Simulation summary

AlBN₂ [Pmc2₁] by DFT (PBE) => calculated minimum direct band gap 4.739 eV
zinc-blende GaP [F-43m] by HSEsol => calculated minimum direct band gap 2.791 eV; vs experimental value: smallest direct gap 2.76 eV (E0 transition)
B₂NP [P3m1], at 4.5 GPa by hybrid DFT (HSE06) => calculated minimum direct band gap 1.972 eV
BCLi [P6₃/mmc] by PW91 => calculated minimum direct band gap 1.367 eV
CdSe₂TeZn₂ [P3m1] by PBE+D3(BJ) => calculated minimum direct band gap 0.588 eV
wurtzite BP [P63mc], +3% uniaxial strain along [0001] by GW (G₀W₀@PBE) => calculated minimum direct band gap 3.438 eV; vs experimental value: BP (F-43m): smallest direct gap 4.25 eV (film, photo- and electroreflectance)
In3GaP4 [P-4m2] by HSEsol => calculated minimum direct band gap 1.540 eV; vs experimental value: In0.75Ga0.25P (P63mc): band gap 1.6 eV (nanostructure, 10 K, photoluminescence assigned to band-to-band emission)
cubic CdSe [F4̄3m], -0.8% uniaxial strain along [001] by rSCAN => calculated minimum direct band gap 0.966 eV; vs experimental value: unstrained CdSe (sphalerite, F-43m): band gap 1.7 eV (300 K, direct)